First-principles data

crystal	space group	system	measured	theory	remark	result
monoclinic sodium antimony disulfide	C2/c	-	NaSbS2 (P-1): volume = 23.95 Å³/atom (diffraction)	vdW-DF3-opt2	-	volume 23.5 Å³ per atom
Zn2Mo3O8	P6_3mc	based on the r²SCAN + U crystal structure	smallest direct gap = 1.9 eV (single crystal, photoelectrochemical photocurrent spectrum)	G0W0@r2SCAN	-	calculated least direct gap 2.93 eV
fluorite-type strontium chloride	Fm-3m	-	bulk modulus = 34.3 GPa	B3LYP	-	bulk modulus 34 GPa
CsCl-type GdRh	-	-	volume = 20.27 Å³/atom (diffraction)	LAK	-	volume 22.1 Å³ per atom
layered LCO	R-3m	-	bulk modulus = 149 GPa	vdW-DF-cx	-	bulk modulus 156 GPa
211 MAX phase chromium aluminum carbide	-	-	a = 2.86, c = 12.8 Å	HSEsol	-	lattice constant a 2.841 Å; lattice constant c 12.776 Å
crednerite CuMnO2	-	-	-	GGA-PBE	-	formation energy -1.21 eV per atom
NaCl-type gadolinium arsenide	-	-	formation enthalpy = -74.4 kcal/mol (NaCl structure)	r2SCAN0	-	formation energy -1.83 eV per atom
scheelite-type BaMoO4	I41/a	-	optical gap = 4.5 eV (scheelite, powder, ball-milled 5 h at 500 rpm, crystallite size 24 nm, UV-Vis absorption)	r²SCAN	-	calculated least direct gap 4.51 eV
tetragonal sodium thiophosphate	-	-	band gap = 4.05 eV (powder, UV-vis diffuse reflectance)	r2SCANh	-	calculated band gap 3.37 eV
B32 LiIn	-	-	volume = 19.53 Å³/atom (diffraction)	LDA	-	volume 18.5 Å³ per atom
orthorhombic lithium gallium sulfide	-	-	volume = 20.01 Å³/atom (diffraction)	AM05	-	volume 20.1 Å³ per atom
LLF (LiLuF4)	I4_1/a	-	a = 5.132, c = 10.59 Å (scheelite type)	BLYP	-	lattice constant a 5.219 Å; lattice constant c 10.737 Å
rutile nickel(II) fluoride	P4_2/mnm	-	volume = 11.12 Å³/atom (diffraction)	BLYP	-	volume 11.8 Å³ per atom
B3 beryllium sulphide	-	-	band gap = 5.5 eV	r2SCANh	-	calculated band gap 4.17 eV
Cr23C6	Fm-3m	-	volume = 10.41 Å³/atom (diffraction)	BEEF-vdW	-	volume 10.2 Å³ per atom
cesium manganese tribromide (CsMnBr3)	P6_3/mmc	-	-	RPBE	in its own antiferromagnetic order	magnetic moment 0.00 μB per atom
YbAs	Fm-3m	-	formation enthalpy = -61.8 kcal/mol (NaCl structure)	HSE06, corrected for spin-orbit coupling	-	formation energy -1.13 eV per atom
orthorhombic calcium metatantalate	-	with r2SCAN cell and atomic positions	-	r2SCAN with independent particles and G0W0's gap	-	electronic permittivity 4.17
alpha-MnAs	P63/mmc	-	MnAs (Pnma): volume = 16.73 Å³/atom (diffraction)	GGA-PBEsol	-	volume 14.7 Å³ per atom
wurtzite ZnO	P63mc	-	zone-centre LO phonon = 581 cm⁻¹ (wurtzite)	r2SCAN0	the highest of several in any direction	LO phonon at Γ 611 cm⁻¹
Ru2VGe	Fm-3m	-	-	SCAN	-	lattice constant a 5.963 Å
Heusler Rh2MnGe	-	-	-	r²SCAN	-	volume 13.8 Å³ per atom
antifluorite diberyllium boride	-	-	formation enthalpy = -16.7 kcal/mol (298 K)	MS2	-	formation energy 0.07 eV per atom
AlBr3	P21/c	-	-	rev-vdW-DF2	-	calculated band gap 3.73 eV
zero-dimensional perovskite tetracesium lead hexabromide	-	-	-	rev-vdW-DF2	-	formation energy -1.63 eV per atom
CsCl-type cesium bromide	-	-	a = 4.29 Å (cubic CsCl type, quoted experimental value)	SCAN	-	lattice constant a 4.302 Å
lithium zinc nitride (LiZnN)	F-43m	-	formation enthalpy = -137 kJ/mol (powder, high-temperature oxide melt drop solution calorimetry)	BLYP	-	formation energy -0.30 eV per atom
calciotantite (CaTa4O11)	-	-	static permittivity = 30 (in the basal plane, LCR meter)	LDA	-	static dielectric constant 33.0
perovskite potassium copper trifluoride	I4/mcm	-	-	SCAN	-	formation energy -2.43 eV per atom
B1 strontium selenide	-	r2SCAN+rVV10 optimized structure	smallest direct gap = 4.47 eV (NaCl structure, 2 K, at X)	DD-r2SCANH with spin-orbit coupling	-	calculated least direct gap 4.32 eV
Ni2TiIn	Fm-3m	-	-	RPBE	-	volume 14.8 Å³ per atom